Calculations on Fe5Co4Pt [P4/mmm] with MACE-MPA-0 (machine-learned potential) yield an average volume per atom of 12 Å^3/atom. With bond-order (force field), we obtain for ordered Cd0.5Zn0.5Te [P3m1] (+1.6% uniaxial deformation along [1-100]) an average volume per atom of 31 Å^3/atom. Calculations on HfSnP2I2 [Pm] with PBE+D3(BJ) yield an average volume per atom of 28 Å^3/atom. With DFT (PBE), we obtain for Sn3GeSi2N8 [Pm] (-2% uniaxial strain along [001]) an average volume per atom of 14 Å^3/atom. In experiments on LiNbO3 (R-3c) at ambient pressure, the volume is 10.29 Å³/atom (diffraction). With PET-OMAD-S (machine-learned potential), we obtain for lithium metaniobate (LiNbO3) [R-3c] (external pressure of 16 GPa) an average volume per atom of 10 Å^3/atom. With DFT (PBEsol), we obtain for Fe7Pt8Ni [Cmmm] an average volume per atom of 13 Å^3/atom. Calculations on SbTaBi2I2 [P-6m2] with PBE+D3(BJ) yield an average volume per atom of 28 Å^3/atom. Calculations on MgCdO2 [R-3m] with DFT (PBEsol) yield an average volume per atom of 11 Å^3/atom. Calculations on BaSrHf2O6 [I-42m] with MACE-MPA-0 (machine-learned potential) yield an average volume per atom of 14 Å^3/atom. Calculations on ordered Zr0.75Hf0.25O2 [P-4m2] (biaxially strained by -2% in the (001) plane) with DFT (PBEsol) yield an average volume per atom of 11 Å^3/atom. With PET-OMAD-S (machine-learned potential), we obtain for Cs4PbCl6 [R-3c] (-1.6% biaxial strain in the (11-20) plane) an average volume per atom of 36 Å^3/atom. In the lab, unstrained BaSi2 (P-3m1) shows a volume of 25.20 Å³/atom (diffraction). With revPBE, we obtain for EuGe2-type barium silicide (biaxially strained by -3% in the (0001) plane) an average volume per atom of 25 Å^3/atom.